Simulation summary

SevenNet-l3i5 (machine-learned potential) predicts that Cr3TlTe3 (space group P63/m) has a volume of 24.0 Å³/atom.
revPBE predicts that PbMgSeTe (space group R3m, No. 160) has a volume of 28.8 Å³/atom.
Experiment gives Sn (I41/amd) a volume of 27.06 Å³/atom (298 K, diffraction). PET-OMat-S (machine-learned potential) gives R8 elemental tin a volume of 32.2 Å³/atom.
PBE gives Pb2ZrSnO6 (space group Pmm2, No. 25) (ε_[100] = -0.75%, uniaxial) a volume of 14.6 Å³/atom.
GFN1-xTB (tight binding) predicts that GeSi3 (space group P-4m2) (-1% biaxial strain in the (100) plane) has a volume of 22.3 Å³/atom.
PBEsol predicts that Zr2SiN4 (space group Imma, No. 74) has a volume of 11.7 Å³/atom.
r2SCAN predicts that Ga3As2Sb (space group I-4m2) has a volume of 24.8 Å³/atom.
MACE-MPA-0 (machine-learned potential) predicts that LaIn3 (space group Pm-3m) has a volume of 27.5 Å³/atom.
In experiments on In (I4/mmm), the volume is 26.02 Å³/atom (diffraction). PBEsol gives bct indium metal a volume of 26.0 Å³/atom.
MACE-MPA-0+D3(BJ) (machine-learned potential) gives BaSrTi2O6 (space group P4mm) a volume of 12.5 Å³/atom.
PBEsol predicts that orthorhombic Ti3Sn has a volume of 17.3 Å³/atom.
PBEsol+D3(BJ) gives SiGeO4 (space group I41md, No. 109) (ε_[001] = -1%, uniaxial) a volume of 8.6 Å³/atom.
PBEsol predicts that Nb2VN3 (space group Immm, No. 71) (under an applied pressure of 3 GPa) has a volume of 9.8 Å³/atom.
PBEsol predicts that ZrWMo4N6 (space group P3m1, No. 156) (under an applied pressure of 2 GPa) has a volume of 10.1 Å³/atom.
SevenNet-l3i5 (machine-learned potential) gives MgSnCd2Se4 (space group C2/m, No. 12) (under an applied pressure of 12 GPa) a volume of 20.5 Å³/atom.
r2SCAN gives Cd4S3Se (space group C2/m, No. 12) (-0.5% equibiaxial strain in (001)) a volume of 20.9 Å³/atom.
When LiBr (Fm-3m) at ambient pressure is measured, the volume is 20.81 Å³/atom (diffraction). PBE+D3(BJ) predicts that rock salt lithium bromide (under an applied pressure of 1.5 GPa) has a volume of 18.7 Å³/atom.
GFN1-xTB (tight binding) gives Ga4Al2P5Sb (space group Cm, No. 8) (+0.8% equibiaxial strain in (010)) a volume of 23.1 Å³/atom.
PW91 predicts that Nb2Mo4IrPt (space group Pm, No. 6) (ε_[010] = -0.8%, uniaxial) has a volume of 16.2 Å³/atom.
Experimentally, Si (Fd-3m) has a volume of 20.02 Å³/atom (298 K, diffraction). SCC-DFTB (tight binding) gives elemental silicon-XII a volume of 18.2 Å³/atom.
PET-MAD-S 1.6 (machine-learned potential) predicts that GeSi2 (space group P-3m1) (-3.6% biaxial strain in the (0001) plane) has a volume of 19.8 Å³/atom.
PBE+D3(BJ) predicts that LiYF2I2 (space group R3m, No. 160) has a volume of 25.1 Å³/atom.
WC gives LaAg2 (space group P6/mmm, No. 191) a volume of 23.4 Å³/atom.
PBEsol gives CdAuSb (space group P4/nmm) a volume of 24.6 Å³/atom.